DFT results

Fr2Se3 [#9], neutral He_i, 30 atoms/cell by HSE06 → calculated largest energy gap near the Fermi level 1.733 eV, calculated occupied-unoccupied gap 1.733 eV
powellite (CaMoO4), Fe_Ca, substitution level 1/4 by GW (G₀W₀@HSE06) → calculated largest energy gap near the Fermi level 4.157 eV, calculated occupied-unoccupied gap 4.157 eV [measured: undoped CaMoO4 (I41/a): band gap = 4.76 eV (single crystal, optical absorption edge)]
CaLa2O4 [#227], neutral Vac_O, 28 atoms/cell by PBEsol → calculated largest energy gap near the Fermi level 2.883 eV, calculated occupied-unoccupied gap 0.349 eV
CaGaAlS4 [#15], Zn_Ga, substitution level 1/6 by SCAN0 → calculated largest energy gap near the Fermi level 2.598 eV, total magnetic moment per cell 1 Bohr magnetons, largest on-site spin moment 0.174 Bohr magnetons
CuInGeO4 [#9], Cr_Ge, substitution level 1/4 by HSE06 → calculated largest energy gap near the Fermi level 1.334 eV, calculated occupied-unoccupied gap 1.334 eV, total magnetic moment per cell 2 Bohr magnetons
CaB2N4H16 [#12], neutral B_N, 69 atoms/cell by HSE06+D3(BJ) → calculated largest energy gap near the Fermi level 6.063 eV, calculated occupied-unoccupied gap 6.063 eV
ordered Mg0.5Cd0.5Se0.25Te0.75 [#25], Sb_Te (site 1 of 2), substitution level 1/12 by PBEsol → calculated largest energy gap near the Fermi level 0.971 eV, calculated occupied-unoccupied gap 0.000 eV
chalcopyrite CuInTe2, Ge_Cu, substitution level 1/8 by HSE06 → calculated largest energy gap near the Fermi level 0.632 eV, calculated occupied-unoccupied gap 0.000 eV [measured: undoped CuInTe2 (I-42d): band gap = 0.95 eV]
karrooite (MgTi2O5) by LAK → calculated largest energy gap near the Fermi level 3.451 eV, calculated occupied-unoccupied gap 3.451 eV [measured: band gap = 3.6 eV (298 K)]
Y2WO6 [#136] by HSE06 → calculated largest energy gap near the Fermi level 4.057 eV, calculated occupied-unoccupied gap 4.057 eV
CaInClBr2 [Cmcm], neutral Cl vacancy, 30-atom cell by HSE06 → calculated largest energy gap near the Fermi level 2.128 eV, calculated occupied-unoccupied gap 1.029 eV, total magnetic moment per cell 1 Bohr magnetons, largest on-site spin moment 0.150 Bohr magnetons
LiCuGa2Se4 [#121], Te_Se, x_Te = 5% by DD-RSH-CAM → calculated largest energy gap near the Fermi level 2.015 eV, calculated occupied-unoccupied gap 2.015 eV
Sc2GeSe4 [#160], neutral Vac_Se (site 1 of 4), 28 atoms/cell by rev-vdW-DF2 → calculated largest energy gap near the Fermi level 0.564 eV, calculated occupied-unoccupied gap 0.000 eV
KHClI [#6], Na_K, substitution level 1/8 by HSE06 → calculated largest energy gap near the Fermi level 4.837 eV, calculated occupied-unoccupied gap 4.837 eV
rhombohedral perovskite KNbO3, Mg_Nb, x_Mg = 25% by HSE06 → calculated largest energy gap near the Fermi level 2.441 eV, calculated occupied-unoccupied gap 0.854 eV, total magnetic moment per cell 3 Bohr magnetons, largest on-site spin moment 0.776 Bohr magnetons
Rb2LiFeF6 [#225], Sn_Fe, substitution level 1/4 by r2SCAN (remark: doubtful: two programs disagree under PBEsol) → calculated largest energy gap near the Fermi level 2.663 eV
ordered Ga0.75Al0.25P0.75As0.25 [#25], neutral Vac_Ga (site 2 of 3), 32 atoms/cell by LDA → calculated largest energy gap near the Fermi level 1.066 eV, calculated occupied-unoccupied gap 0.000 eV
Hf3S2Se2Te2 [#5], neutral S_Te, 27 atoms/cell by HSE06+D3(BJ) → calculated largest energy gap near the Fermi level 1.020 eV, calculated occupied-unoccupied gap 1.020 eV
Fe4TiSi3 [P4/mmm], Sb substituting for Si (site 3 of 3), 1 in 12 by HSE06 → calculated largest energy gap near the Fermi level 0.867 eV, calculated occupied-unoccupied gap 0.000 eV
Li2CoGeS4 [Pc], neutral Li-on-Ge antisite, 32-atom cell by HISS → calculated largest energy gap near the Fermi level 0.978 eV, calculated occupied-unoccupied gap 0.970 eV, total magnetic moment per cell 15 Bohr magnetons, largest on-site spin moment 2.784 Bohr magnetons
ScCuZrSe4 [Imma], Hf substituting for Sc, 1 in 4 by HSE06 → calculated largest energy gap near the Fermi level 0.294 eV, calculated occupied-unoccupied gap 0.000 eV
NaGaTe2 [#122], Ge_Ga, substitution level 1/8 by r2SCANh → calculated largest energy gap near the Fermi level 0.819 eV, calculated occupied-unoccupied gap 0.649 eV, total magnetic moment per cell 1 Bohr magnetons, largest on-site spin moment 0.125 Bohr magnetons
Ba5P4 [Cmce], Si substituting for P (next to 1 P), 1 in 16 by DSH (remark: doubtful) → calculated largest energy gap near the Fermi level 0.794 eV
Cd7HgS7Se [R3m], neutral S vacancy (site 1 of 7), 48-atom cell by LC-ωPBE → calculated largest energy gap near the Fermi level 5.691 eV, calculated occupied-unoccupied gap 5.691 eV